DFT results

* rhombohedral KNbO3 (potassium niobium oxide) [R-3, no. 148]: r2SCAN volumetric mass density 3.93 g cm⁻³, energy relative to competing phases 31 meV atom⁻¹, energy of cohesion 5.91 eV atom⁻¹; vs expt.: KNbO3 (distorted perovskite, Amm2): density = 4.62 g/cm³
* monoclinic Be2(HPO3)(H2PO2)2 [Cm, no. 8]: PBE E_f -1.52 eV atom⁻¹
* monoclinic GdPtCu2Zn2 intermetallic [Cm, no. 8]: r2SCAN+rVV10 net spin moment 0.00 Bohr magnetons per atom
* tetragonal Pd3I4Cl2 [I4122, no. 98]: PBE atomic volume 83.0 Å^3/atom
* CeNi5P3 [Cmcm]: r2SCAN E_f -0.85 eV atom⁻¹
* orthorhombic CrNiRh intermetallic [Cmmm, no. 65]: r2SCAN atomic volume 12.6 Å^3/atom
* Fe2GaAl3 [P4mm], no spin: r2SCAN volumetric mass density 5.82 g cm⁻³, energy of cohesion 3.99 eV atom⁻¹
* orthorhombic GeBr2 [Pmn21, no. 31]: HSE06 calculated min. direct gap 2.65 eV
* fluorite ThO2: HSE06 calculated VBM–CBM gap 6.13 eV; vs expt.: band gap = 6.0 eV (fluorite)
* hexagonal Tb2HfB6 (terbium hafnium boride) [P6/mmm, no. 191]: PBE E_f -0.70 eV atom⁻¹
* monoclinic Ta5Cu3Si4 (tantalum copper silicide) [Cm, no. 8]: PBE net spin moment 0.00 Bohr magnetons per atom
* tetragonal Mn3Ni2PdAs3 (manganese nickel palladium arsenide) [I-4m2, no. 119], pair: Ni Pd: PET-OMATPES, in a cluster expansion on structures that the potential relaxed and DFT didn't disordering temperature from a cluster expansion fitted to a machine-learning potential 260 K, temperature of complete disorder from a cluster expansion fitted to a machine-learned potential 270 K, fraction of antisite defects at 1000 K (ML potential cluster expansion) 66.7 %, ordering energy ΔE_ord (CE trained on ML potential energies) 5 meV atom⁻¹